Simulation summary

GW (G0W0 from PBE) run on shandite-type Co3InSnS2 finished: calculated electronic band gap = 0.5 eV
PBEsol run on monoclinic SnHgSeTe (space group Pm) finished: ρ_calc = 8.099 g/cm^3, average nearest-neighbor distance ⟨d_NN⟩ = 2.886 Å, a = 4.154 Å, b lattice parameter = 4.148 Å, c-axis length = 6.257 Å, cell angle beta (conventional cell) = 90.64 deg
RPBE run on Hf2S3Se, two-dimensional structure, uniaxially strained in-plane by +1.5%, normal to a shortest lattice vector finished: strain energy E_s = 1.851 meV/atom, uniaxial stress as force per unit width (positive for tension) = 1.050 N/m
PET-OMat-S (machine-learned potential) run on rhombohedral Gd2SeP (space group R-3m), +1.5% biaxial strain parallel to (0001), zero out-of-plane strain finished: strain energy E_s = 5.610 meV/atom, average in-plane stress (tensile positive) = 2.373 GPa
HSE06@PBE run on CaZn2P2 (space group P-3m1), +1.5% biaxial strain in the (11-20) plane finished: calculated min. direct gap = 1.851 eV
PBE run on orthorhombic W3PtSi5 (space group Imm2) finished: density of states within about 0.2 eV of the Fermi energy = 0.509 states/eV per atom
PBEsol run on cubic SrMnO3 (space group Pm-3m) finished: V/N = 11 Å³ per atom; vs experiment: SrMnO3 (P63/mmc): volume 11.64 Å³/atom (diffraction)
r2SCAN run on tetragonal SrSnPb2 (space group P4/mmm), at p = 1 GPa finished: a = 4.922 Å, c-axis length = 4.916 Å, ρ_calc = 8.655 g/cm^3, average nearest-neighbor distance ⟨d_NN⟩ = 3.478 Å, shortest center-to-vertex distance in the Pb coordination polyhedron = 3.478 Å, d_max from Pb to its first coordination shell = 3.481 Å
rev-vdW-DF2 run on PbGeO2, two-dimensional structure finished: m_h* (harmonic average over directions) = 1.601 mₑ
LDA run on monoclinic Pb4Cd4S7Se (space group Cm) finished: calculated min. direct gap = 1.531 eV
PBE run on monoclinic ScTaO4 (space group P21/c), -3.6% biaxial strain parallel to (001), zero out-of-plane strain (remark: doubtful) finished: m_e* = 1.52 mₑ
PET-OMat-S (machine-learned potential) run on Au3Ag2 (space group P4/mmm) finished: elastic tensor component C11 = 103.7 GPa, elastic tensor component C12 = 119.2 GPa, elastic tensor component C13 = 108.5 GPa, elastic tensor component C33 = 135.8 GPa, elastic tensor component C44 = 39.21 GPa
optB88-vdW run on monoclinic In5Al2GaTe8 (space group C2) finished: calculated min. direct gap = 0.802 eV
RPBE run on trigonal Ga7YP8 (space group P3m1) finished: m_e* = 0.14 mₑ
PBEsol run on elpasolite Cs2LiYCl6 (space group Fm-3m), +2% strain applied along the [110] axis finished: m_e* = 1.26 mₑ
r2SCAN run on MoO3-II (space group P21/m) finished: calculated electronic band gap = 2.1 eV; vs experiment: MoO3 (Pnma): band gap 2.9 eV